First-principles data

## TaReS$_4$ in P$\bar{6}$m2, no. 187
revPBE results
theoretical band gap: 0.00 eV

## HfZrSnO6 in P3m1
r2SCAN+rVV10 results
theoretical band gap: 2.92 eV

## RbLuAsI in R3m, no. 160, pressure: 4 GPa
HSE06@PBE results
theoretical band gap: 2.37 eV

## ordered In$_{0.5}$Ga$_{0.5}$S in Pmn2$_1$, no. 31
PBEsol0 results
theoretical band gap: 2.80 eV

## KSb2NbO6 in P4mm
GW (G₀W₀@PBE) results
theoretical band gap: 1.51 eV

## SnSSe in C2, no. 5, I212121 configuration
DFT-HSE06 results
theoretical band gap: 2.58 eV
observed: SnSSe (alloy, P-3m1): band gap 1.59 eV (nanostructure, diffuse reflectance)

## Mg2SnGeO6 in R3
DFT-HSE06 results
theoretical band gap: 4.65 eV

## SrPbTi2O6 in P4/mmm, +1% biaxial strain in the (001) plane
HSE03 results
theoretical band gap: 2.91 eV
observed: Pb0.5Sr0.5TiO3 (alloy): optical gap 3.55 eV (film)

## ordered Mo$_{0.5}$W$_{0.5}$N in P$\bar{3}$m1, no. 164, uniaxial strain ∥ [0001]: -2.4%
PW91 results
theoretical band gap: 0.00 eV

## rubidium hexafluoroarsenate (RbAsF$_6$) in R$\bar{3}$, no. 148, uniaxial strain ∥ [0001]: -1.6%
HSE06@PBE results
theoretical band gap: 7.55 eV

## Sr$_2$Mn$_2$ZnBi$_3$ in I4mm, no. 107
DFT-PBEsol results
theoretical band gap: 0.00 eV

## BaAlBO3F2 in P-62c
HSE06@PBE results
theoretical band gap: 8.36 eV
observed: optical gap 7.52 eV (UV absorption edge)

## SrTi2SnO6 in P4/mmm
HSE03 results
theoretical band gap: 2.34 eV

## zirconium silicate (ZrSiO$_4$) in P$\bar{6}$m2, no. 187, cell parameters taken from GeSiO$_4$
DFT-HSE06 results
theoretical band gap: 6.46 eV
observed: unstrained ZrSiO4 (body-centred tetragonal, I41/amd): band gap 6.5 eV (approximate experimental value)

## ordered Ti$_{0.5}$Zr$_{0.5}$N in P$\bar{6}$m2, no. 187
DFT-PBE results
theoretical band gap: 0.00 eV

## fluorite cadmium fluoride in Fm$\bar{3}$m, no. 225, (111)-plane biaxial strain: +1%
PBE0@PBE results
theoretical band gap: 5.70 eV
observed: unstrained CdF2 (Fm-3m): band gap 8.0 eV (approximate value)